Calculated properties

Crystal & Symmetry & System & Theory & Remark & Result & measured \\
\hline
Si2CGe & P-4m2 & Al_Si defect (next to 4 C), 25% Al-doped & DFT-PBEsol & - & density of states within about 0.4 eV of the Fermi energy 0.153 states/eV per atom & - \\
NiCuAl2 & P2/m & - & DFT-PBE & - & density of states within about 0.4 eV of the Fermi energy 0.370 states/eV per atom & - \\
Ca6Ge2SO & Fm-3m & - & DFT-r2SCAN & - & formation enthalpy -1.40 eV per atom & - \\
Mo4S5Te2Se & Pm & - & DFT-r2SCAN & doubtful: it includes the strain energy of another functional's geometry & formation enthalpy -0.73 eV per atom & - \\
HgZnS2 & P3m1 & - & DFT-PBEsol & - & a 3.946 Å; length of lattice vector c 6.585 Å; mass per unit volume 6.173 g/cm^3; average nearest-neighbor distance 2.377 Å; shortest interatomic distance d_min 2.309 Å & - \\
Al2CTe (11-20) & R3m & 12.7 Å thick film & HSEsol & - & electron affinity 3.88 eV & - \\
Zr2CoNaF11 & C2/m & - & DFT-PBEsol & - & maximum site-projected spin moment 2.638 μ_B & - \\
SnSe2 & - & Bi_Sn defect in a sheet, 25% Bi-doped & HSE03 & - & theoretical max. energy gap near EF 0.461 eV; theoretical HOMO-LUMO energy gap ΔEHL 0.000 eV & - \\
Zn3CdO4 & Cm & - & PBE+D3(BJ) & - & volume 13.2 Å³ per atom & - \\
Tl3SbS3 & R3m & Te_S defect, 1-in-12 replacement & SevenNet-l3i5 (machine-learned potential) & - & substitution energy 0.30 eV & - \\
Ta2PdTe2SSe3 & - & two-dimensional structure & DFT-PBE & - & density of states within about 0.4 eV of the Fermi energy 0.210 states/eV per atom; enthalpy of mixing from the two-dimensional end members PdTa2S3Se3 and PdTa2Te3Se3 of the same structure type -6.909 meV per atom & - \\
AlGa3N4 (11-20) & P3m1 & 6.4 Å thick film & DFT-PBEsol & - & ionisation energy 5.97 eV & - \\
GaInN2 & R3m & Vac_Ga^{0} defect, 28-atom supercell & DFT-r2SCAN & - & theoretical max. energy gap near EF 0.532 eV; theoretical HOMO-LUMO energy gap ΔEHL 0.532 eV & In0.5Ga0.5N (alloy, wurtzite, P63mc): band gap 1.75 eV (film, 295 K, optical absorption) \\
LaGaSb2 & C2221 & (110) surface, 8.5 Å film & DFT-PBEsol & doubtful & density of states within about 0.2 eV of the Fermi energy 0.405 states/eV per atom & - \\
NbAs2 (100) & C2/m & 12.2 Å thick film & DFT-PBEsol & - & work function φ 4.69 eV & - \\
rutile-type RhO2 (001) & - & 7.7 Å thick film & DFT-r2SCAN & doubtful: it includes the strain energy of another functional's geometry & surface formation energy 2.30 J/m2 & - \\